DFT results

Compound & Space group & Method & Volume [Å³ per atom] & lab value \\
\hline
In$_2$O(PO$_4$) & C2/m & r2SCAN meta-GGA & 13.0 & In2O(PO4) (P-1): volume = 12.28 Å³/atom (diffraction) \\
BaTeO$_3$ (barium tellurite) & P2$_1$/m & r²SCAN+rVV10 & 18.3 & volume = 18.76 Å³/atom (diffraction) \\